Computed values

According to PBEsol, ScPtZn (space group No. 63) has a phonon-limited resistivity at 300 K of 14 μΩ cm.
At the PBEsol level, HfW2ZrSi4 (space group No. 6) (remark: doubtful) shows a phonon-limited resistivity at 300 K of 52 μΩ cm.
According to PBEsol, YPt (space group No. 221) (remark: doubtful: two programs disagree under PBEsol) has a phonon-limited resistivity at 300 K of 11 μΩ cm.
According to PBEsol, NiVP2 (space group P63/mmc) has a phonon-limited resistivity at 300 K of 24 μΩ cm.
According to PBEsol, MgTiAuAg (space group No. 216) has a phonon-limited resistivity at 300 K of 29 μΩ cm.
At the PBEsol level, Ti2NbSb (space group No. 40) (remark: doubtful) shows a phonon-limited resistivity at 300 K of 125 μΩ cm.
At the PBEsol level, HfRe (space group Pm-3m) shows a phonon-limited resistivity at 300 K of 5 μΩ cm.
At the r2SCAN level, BaMg2Si2 (space group No. 139) (remark: doubtful) shows a phonon-limited resistivity at 300 K of 66 μΩ cm.
At the PBEsol level, ScY2P (space group No. 166) shows a phonon-limited resistivity at 300 K of 82 μΩ cm.
At the PBEsol level, TiTa4 (space group No. 166) shows a phonon-limited resistivity at 300 K of 39 μΩ cm.
At the r2SCAN level, Nb2Ti2CN3 (space group No. 10) (on the lattice of Nb2Mo2CN3) shows a phonon-limited resistivity at 300 K of 61 μΩ cm.
According to r2SCAN, HfPdNiAl (space group P63mc) has a phonon-limited resistivity at 300 K of 22 μΩ cm.
According to PBEsol, NbMoSi4 (space group No. 12) has a phonon-limited resistivity at 300 K of 17 μΩ cm.
According to PBEsol, TiAl2 (space group No. 63) has a phonon-limited resistivity at 300 K of 34 μΩ cm.
At the PBEsol level, W2Mo3 (space group No. 139) shows a phonon-limited resistivity at 300 K of 6 μΩ cm.
At the PBEsol level, Hf3NbCN3 (space group No. 71) shows a phonon-limited resistivity at 300 K of 18 μΩ cm.
According to r2SCAN, BaScMg2In2 (space group No. 164) has a phonon-limited resistivity at 300 K of 53 μΩ cm.
At the r2SCAN level, Ta2Mo3 (space group I4/mmm) shows a phonon-limited resistivity at 300 K of 6 μΩ cm. As measured, Mo0.6Ta0.4 (alloy, Im-3m) has a resistivity of 21.2 μΩ cm (273 K, dc four-probe).
According to r2SCAN, Hf4BN3 (space group No. 221) has a phonon-limited resistivity at 300 K of 21 μΩ cm.
According to r2SCAN, TaZrCN (space group R3m) has a phonon-limited resistivity at 300 K of 20 μΩ cm.
According to r2SCAN, Hf2ZrCu (space group No. 123) has a phonon-limited resistivity at 300 K of 48 μΩ cm.
According to r2SCAN, rock-salt HfC (space group No. 225) (+0.5% uniaxial strain along [110]) has a phonon-limited resistivity at 300 K of 14 μΩ cm. Experiment gives unstrained HfC (Fm-3m) a resistivity of 37 μΩ cm (295 K, handbook value).
At the r2SCAN level, MgPd2Ga (space group No. 194) shows a phonon-limited resistivity at 300 K of 10 μΩ cm.
According to r2SCAN, Ta2V2CN (space group No. 156) has a phonon-limited resistivity at 300 K of 24 μΩ cm.
At the PBEsol level, Ba2InSn3 (space group Cm) shows a phonon-limited resistivity at 300 K of 131 μΩ cm.
According to r2SCAN, LaRhPt (space group No. 74) has a phonon-limited resistivity at 300 K of 40 μΩ cm.
At the PBEsol level, Cu5Mg (space group R32) shows a phonon-limited resistivity at 300 K of 4 μΩ cm.
At the r2SCAN level, NbWIr2 (space group Pmmm) shows a phonon-limited resistivity at 300 K of 11 μΩ cm.
According to r2SCAN, HfTaTi2N4 (space group No. 25) has a phonon-limited resistivity at 300 K of 29 μΩ cm.
According to PBEsol, V4ZnC2Sb (space group No. 187) has a phonon-limited resistivity at 300 K of 89 μΩ cm.
According to PBEsol, Sc4P3Se (space group No. 139) has a phonon-limited resistivity at 300 K of 14 μΩ cm.
At the PBEsol level, YPt2Zn3 (space group No. 44) shows a phonon-limited resistivity at 300 K of 31 μΩ cm.